Simulation summary

Ni$_3$Sb in P6$_3$/mmc, hexagonal, ε$_{biax}$ = +1% in the (0001) plane / DFT-PBEsol / a 5.274 Å / length of lattice vector c 4.171 Å / theoretical density 9.844 g/cm³ / mean nearest-neighbour (NN) spacing 2.570 Å / shortest center-to-vertex distance in the Ni coordination polyhedron 2.557 Å / maximum first-shell bond length around nickel 2.712 Å
YH, two-dimensional (2D) nanosheet / WC / DOS within ~0.2 eV of E$_F$ 0.938 states/eV per atom
Sc$_2$Se$_2$Te in R3m, rhombohedral, ε$_{biax}$ = -0.5% in the (0001) plane / PBE+D3(BJ) / (0001) out-of-plane strain 0.274 %
Li2ScAlO4 in P-3m1 / DFT-PBE / lowest Γ-point phonon frequency excluding acoustic modes (imaginary reported as negative) -169.3 cm^-1 / mean electronic dielectric constant ε$_∞$ 3.441 / n$_{avg}$ (long-wavelength limit, mean over directions) 1.855 / extraordinary minus ordinary refractive index -0.212
rhombohedral perovskite NbKO$_3$ / HSE06@PBE / calculated minimum vertical band gap 5.179 eV
GaZn$_2$Si in Fm$\bar{3}$m, cubic, at 12 GPa / DFT-PBEsol / cell volume per atom 14 Å³/atom
RuTaN$_2$ in P3m1, trigonal / PET-MAD-S 1.6 (machine-learned potential) / C$_{44}$ 7.40 GPa / ν$_{VRH}$ 0.438
TmFe6Al6 in Immm / DFT-PBE / enthalpy of formation -0.4 eV/atom
SnGe$_3$Si$_2$N$_8$ in Pm, monoclinic / PET-OMat-S (machine-learned potential) / enthalpy of formation -0.3 eV/atom
HfTi2 in C2/m, +1.2% uniaxial strain along [001] / DFT (LDA) / DOS within ~0.2 eV of E$_F$ 1.159 states/eV per atom
CrN in I4/mmm / DFT (LDA) (remark: doubtful: the average over energy may be far from the value at the Fermi level itself, and can even change the other way) / DOS within ~0.4 eV of E$_F$ 0.790 states/eV per atom
CuAl in P4/mmm, tetragonal, ε$_{biax}$ = +0.75% in the (001) plane / MACE-MPA-0 (machine-learned potential) / cell volume per atom 13 Å³/atom; vs experiment: unstrained CuAl (C2/m): volume 14.03 Å³/atom (diffraction)
Hg$_2$Cd$_2$S$_3$Se in Pmm2, orthorhombic / PET-MAD-S 1.6+D3(BJ) (machine-learned potential) / G$_H$ 12.48 GPa / VRH-averaged elastic modulus E 34.90 GPa / ν$_{VRH}$ 0.398 / longitudinal sound speed in the polycrystalline material 3.410 km/s / speed of sound (shear waves, polycrystal) 1.402 km/s / θ$_D$^el 159.1 K
AlB$_4$N$_5$ in R3m, rhombohedral / DFT-r2SCAN / conduction-band effective mass 0.50 m₀
NbTaLi$_2$O$_6$ in R3, rhombohedral, uniaxial [0001] strain of -0.75% / HSE06@PBE / calculated minimum vertical band gap 5.522 eV
Bi$_2$Te$_3$, two-dimensional (2D) nanosheet / PBE0@PBE / ionization potential 6.0 eV